First-principles data

Crystal  Symmetry  Method  Volume [Å³/atom]  measured
NaMnO2  I41/amd  r2SCAN  11  NaMnO2 (C2/m): volume = 10.70 Å³/atom (diffraction)